How well do first-principles methods describe C5H9NOS (P21/c)?

### Volume
| source | value | notes |
|---|---|---|
| r2SCAN+rVV10 | 9.71 Å³/atom | calculated |
| lab | 10.31 Å³/atom | 213 K, diffraction |